HSE06 run on ZrTiPt2Si2 [Pmc21, #26], (010)-oriented surface, film thickness 22.3 Å finished: N(E) within ~0.2 eV of EF = 0.296 states/eV per atom
PET-MAD-S 1.6 (machine-learned potential) run on Cd3ZnHgSeTe4 [Pm, #6] finished: G_Hill = 15.03 GPa, VRH Young's modulus = 40.24 GPa, highest Γ-point phonon frequency of the simulation cell = 184.7 1/cm, alloy formation enthalpy from the R3m parent compounds Cd3Hg2SeTe4 and Cd3Zn2SeTe4 = -2.078 meV per atom, Voigt-Reuss-Hill Poisson ratio ν_VRH = 0.338, longitudinal wave velocity of the polycrystalline aggregate = 3.179 km/s
HSE12s run on Ga3B5N4As4 [Cm, #8], neutral arsenic on the gallium site (AsGa) (next to 1 N), 32-site supercell (remark: doubtful) finished: N(E) within ~0.4 eV of EF = 0.063 states/eV per atom
r²SCAN run on Ga2Al3BN6 [R3], Fe substituting for Ga (site 2 of 2), 1 in 8 finished: a-axis length = 5.279 angstrom, unit cell dimension c = 14.71 angstrom, average distance from the dopant site to its 4 nearest neighbors = 1.969 angstrom, change in cell volume per atom = 0.132 %
PBEsol run on Ca2MgPt4Ge3 [C222, #21], neutral vacancy on the calcium sublattice (VCa), 30-site supercell finished: N(E) within ~0.4 eV of EF = 0.490 states/eV per atom
HSE06 run on ScCuOS [P4/nmm, #129], (100)-oriented surface, film thickness 14.4 Å (remark: doubtful: the cells may differ in a second way, such as a distortion that only some of them made, so their differences needn't come from the stated change) finished: conduction band minimum below the vacuum level = 2.02 eV
PET-MAD-S 1.6 (machine-learned potential) run on HfAg4Zn5 [P4/mmm, #123] finished: G_Hill = 27.54 GPa, VRH Young's modulus = 75.27 GPa, stiffness matrix element C11 = 108.6 GPa, stiffness matrix element C12 = 89.14 GPa, stiffness matrix element C13 = 89.58 GPa, stiffness matrix element C33 = 97.08 GPa
WC run on CoNi [P-6m2] finished: N(E) within ~0.4 eV of EF = 1.065 states/eV per atom, spin polarization around the Fermi energy = -70.59 %, maximum site-projected spin moment = 1.771 Bohr magnetons; vs measured: CoNi (alloy, Fm-3m): ordered moment 1.8 μB (for Co, neutron diffuse scattering)
PET-OMat-S (machine-learned potential) run on TaCoNi [I4mm, #107], (100)-oriented surface, film thickness 4.7 Å finished: surface formation energy = 2.74 J/m²
HSE06 run on ordered Sc0.25Al0.75N [P-43m, #215] finished: Debye temperature from elastic wave velocities = 764.9 K
r²SCAN run on Fe3Al2Ge [P63/mmc, #194], (10-10)-oriented surface, film thickness 4.2 Å finished: surface formation energy = 1.81 J/m²
PBEsol run on Ag5Al [P-3m1, #164] finished: N(E) within ~0.2 eV of EF = 0.268 states/eV per atom
r²SCAN run on La2PdAs [Cmcm, #63] finished: cell volume per atom = 28.1 Å³/atom
PBEsol run on Sc2NO [C2/c, #15], (001)-oriented surface, film thickness 6.7 Å finished: electron work function = 1.79 eV
MACE-MPA-0+D3(BJ) (machine-learned potential) run on ordered WS1.5Te0.5 [P2/m, #10] finished: ΔHf = -0.70 eV per atom
r²SCAN run on IrSb2 [P21/c, #14], (010)-oriented surface, film thickness 9.8 Å finished: mean NN distance = 2.583 angstrom, film thickness measured between the outermost atomic centers = 8.685 angstrom, closest atom–atom distance = 2.499 angstrom
PBEsol run on La6AlTe2 [P-62m], (10-10) surface, 22.4 Å film finished: surface formation energy = 0.78 J/m²
PET-MAD-S 1.6 (machine-learned potential) run on Sc4Cu2ZnAl [R-3m, #166] finished: G_Hill = 41.96 GPa, VRH Young's modulus = 106.8 GPa, stiffness matrix element C11 = 142.6 GPa, stiffness matrix element C12 = 52.74 GPa, stiffness matrix element C13 = 40.13 GPa, stiffness matrix element C33 = 152.1 GPa
optPBE-vdW run on Mg14AgIn [P4/mmm, #123], neutral vacancy on the magnesium sublattice (VMg) (site 3 of 5), 32-site supercell finished: N(E) within ~0.4 eV of EF = 0.436 states/eV per atom
HSE06 run on Ca2RhAl3 [P63/mmc, #194], (10-10)-oriented surface, film thickness 9.6 Å finished: electron work function = 2.92 eV
HSE06 run on AgCuAl2Te4 [I-42m, #121], (100)-oriented surface, film thickness 15.2 Å finished: calculated direct band gap = 1.334 eV
HSE06 run on Mg3Gd [Fm-3m, #225] (remark: not the ground state) finished: N(E) within ~0.2 eV of EF = 0.353 states/eV per atom, spin polarization around the Fermi energy = 24.61 %, maximum site-projected spin moment = 7.252 Bohr magnetons
r²SCAN run on Sr2Pd4Sn3As [P-4m2, #115], nickel-for-palladium substitution (NiPd) (site 3 of 3), sublattice concentration 1/16 finished: N(E) within ~0.4 eV of EF = 0.461 states/eV per atom
PBEsol run on Rb2RuI6 [Fm-3m, #225], (111)-oriented surface, film thickness 6.4 Å finished: surface formation energy = 0.07 J/m²
PBEsol run on La3CrAl3Ge2 [P-62m, #189] finished: stiffness matrix element C13 = 56.92 GPa, stiffness matrix element C33 = 154.9 GPa, stiffness matrix element C44 = 80.04 GPa, maximum site-projected spin moment = 2.756 Bohr magnetons, Voigt-Reuss-Hill Poisson ratio ν_VRH = 0.213, longitudinal wave velocity of the polycrystalline aggregate = 5.004 km/s
MACE-MPA-0 (machine-learned potential) run on Ga8P5Sb3 [R3], neutral P vacancy (site 1 of 3), 32-atom cell, from the pure elements finished: energy of formation = 1.11 eV
LDA run on Y4CSeS2 [P2/m, #10], bromine-for-sulfur substitution (BrS) (site 2 of 2), sublattice concentration 1/8 (remark: doubtful: it includes the strain energy of another functional's geometry) finished: energy of substitution = 0.80 eV
HSE06 run on WB2 [R-3m], (11-20) surface, 4.5 Å film (remark: doubtful: it includes the strain energy of another functional's geometry) finished: surface formation energy = 3.13 J/m²
r²SCAN run on Nb4C2SiGe [P-6m2, #187] finished: cell volume per atom = 14.1 Å³/atom
HSE06 run on NiSb7Te6 [C2/m, #12], dopants close together finished: calculated E_gap (HOMO-LUMO) = 0.000 eV
rVV10 run on Mo3VS5Se3 [P3m1, #156], neutral selenium self-interstitial (Se_i), 36-site supercell finished: N(E) within ~0.4 eV of EF = 0.204 states/eV per atom, spin polarization around the Fermi energy = -21.03 %, total magnetic moment per cell = 2.162 Bohr magnetons, maximum site-projected spin moment = 0.612 Bohr magnetons
PBEsol run on Ca3Mg2In2 [Immm] finished: cell volume per atom = 28.1 Å³/atom